GdIn17SiSe8S9 in R3m, #160
functional: r²SCAN+rVV10
remark: the magnetic order is undecided
total magnetic moment per atom: 0.19 μB per atom

ZnSc2Se4 in P63mc, #186
functional: r²SCAN+rVV10
total magnetic moment per atom: 0.00 μB per atom

zinc-blende InN
functional: r²SCAN+rVV10
volumetric mass density: 6.91 g/cm³
cohesive energy (E_coh): 3.86 eV per atom
density of states at the Fermi level: 0.002 per eV per atom
lab value: density = 6.97 g/cm³ (cubic, X-ray); InN (wurtzite, P63mc): cohesive energy = 3.99 eV per atom

Na3Sc7Zr3S15 in Cm
functional: r²SCAN
mean atomic volume: 20.6 Å^3/atom

BaZr4N5 in C2/m, #12
functional: r²SCAN
shear modulus G: 86 GPa
modulus of elasticity in tension: 201 GPa

Sc5Hf6N12 in Cmcm, #63
functional: r²SCAN
shear modulus G: 141 GPa
modulus of elasticity in tension: 352 GPa

NaGeTaO5 in C2/c
functional: SCAN
volumetric mass density: 5.83 g/cm³

Co8UO4(SO4)7 in Cmm2, #35
functional: r²SCAN+U
maximum local magnetic moment: 2.61 Bohr magnetons
saturation magnetisation μ_0M_s: 0.00 T
FM stabilisation energy against the most favourable competing order: -6 meV per magnetic atom

Pd3S8 in R-3, #148, (10-11) slab, slab: large
functional: r²SCAN
ΔE_H* (r2SCAN): -0.39 eV
DFT-r2SCAN OOH adsorption energy: 4.17 eV
r2SCAN adsorption energy of H relative to that of OOH: -4.56 eV

IrAl in P213, #198
functional: r²SCAN
ΔH_f: -0.87 eV per atom
lab value: IrAl (Pm-3m): formation enthalpy = -0.9613 eV/atom (powder, direct synthesis calorimetry)

ZnB12C2 in Imma, #74
functional: r²SCAN
ΔH_f: -0.03 eV per atom

Cd3O2S in Cc, #9
functional: HSE06
calculated smallest direct band-gap energy E_g,dir: 1.14 eV

HfGeO4 in I41/amd, #141
functional: HSE06
total magnetic moment per atom: 0.00 μB per atom

RbTaO3 in Pm-3m, (210) surface
functional: r²SCAN
E_surf: 0.93 J/m^2

Zn2PCl in I-42d, #122, (101) slab
functional: G0W0@r²SCAN, with the vacuum from r²SCAN
remark: from the mean of two faces 0.4 eV apart
IP (G0W0): 6.73 eV
electron affinity from one-shot GW: 3.42 eV

NbAs in I41md, #109, (110) slab
functional: r²SCAN
electron work function: 3.97 eV

MnAl7Nb8O31F in Pm, #6
functional: r²SCAN
shear modulus G: 72 GPa
modulus of elasticity in tension: 191 GPa

NaInS2 in R-3m, #166
functional: r²SCAN+rVV10
mean atomic volume: 20.7 Å^3/atom
lab value: volume = 20.76 Å³/atom (diffraction)

Co45Pt15N8 in P-3m1, #164
functional: r²SCAN
mean atomic volume: 11.3 Å^3/atom

AgAlSiS4 in I-4, (100) surface, slab: large
functional: the study of adsorption in HSE06 (starting from r²SCAN's structures)
CO adsorption energy (HSE06): -0.57 eV

Pt2SnBi in P-6m2, #187
functional: r²SCAN+rVV10
bulk modulus B: 135 GPa

scheelite-type CaWO4
functional: r²SCANh
calculated smallest direct band-gap energy E_g,dir: 5.53 eV
volumetric mass density: 6.16 g/cm³
E_hull (compound itself excluded from the hull): -138 meV/atom
lab value: density = 6060 kg/m³, or 6.06 g/cm³

TiWMnCo3Ge3 in Pmn21, #31, (010) slab
functional: RPBE
remark: on (010), N next to Co and Mn, H to Co
activation barrier E_a for dissociating gaseous NH3 on the surface, calculated with the RPBE functional: 0.10 eV
dissociation barrier of adsorbed NH3 (RPBE): 0.68 eV
NH3 dissociation TS energy (RPBE): 0.1 eV

LuWO4Cl in P-1, #2, (10-1) slab
functional: r²SCAN
E_surf: 0.45 J/m^2